SnPb2Si3Ge6 (space group P31m, no. 157) by MACE-MPA-0+D3(BJ) (machine-learned potential) -> volume per atom 25.3 A^3/atom
SiV2MoO10 (space group P-4, no. 81) by PET-MAD-S 1.6+D3(BJ) (machine-learned potential) -> volume per atom 12.1 A^3/atom
VSnS4 (space group P2/m, no. 10) by PBE+D3(BJ) -> volume per atom 19.5 A^3/atom
CuInSSe (space group P3m1) by PET-MAD-S 1.6 (machine-learned potential) -> volume per atom 23.0 A^3/atom
Hf2ZrCN2 (space group Pm) by DFT (PBEsol) -> volume per atom 11.8 A^3/atom
LaY (space group P-6m2, no. 187) by SevenNet-0 (machine-learned potential) -> volume per atom 34.9 A^3/atom
MnFe5 (space group P2/m) by MEAM (force field) -> volume per atom 11.8 A^3/atom
FeVS2Te2 (space group Cm, no. 8) by PBE+D3(BJ) -> volume per atom 18.9 A^3/atom
α-cristobalite SiO2 (space group P41212, no. 92) by DFT-LDA -> volume per atom 14.1 A^3/atom [expt.: volume 14.27 Å³/atom (diffraction)]
WMoN2 (space group P3m1) by DFT (PBEsol) -> volume per atom 11.5 A^3/atom
Ru2GeSi (space group P21, no. 4) by DFT (PBE) -> volume per atom 14.0 A^3/atom
LaNiSi (space group I41md, no. 109) by r2SCAN meta-GGA -> volume per atom 20.4 A^3/atom
CsCl-type LaHg by PET-OMAD-S (machine-learned potential) -> volume per atom 28.2 A^3/atom [expt.: volume 28.25 Å³/atom (diffraction)]
Y2ScAlN4 (space group R-3m, no. 166) by SevenNet-0 (machine-learned potential) -> volume per atom 12.4 A^3/atom
orthorhombic WP2 by PET-OMAD-S (machine-learned potential) -> volume per atom 14.5 A^3/atom [expt.: volume 14.64 Å³/atom (diffraction)]
In4Sb3P (space group P-43m, no. 215) by PET-OMAD-S (machine-learned potential) -> volume per atom 32.1 A^3/atom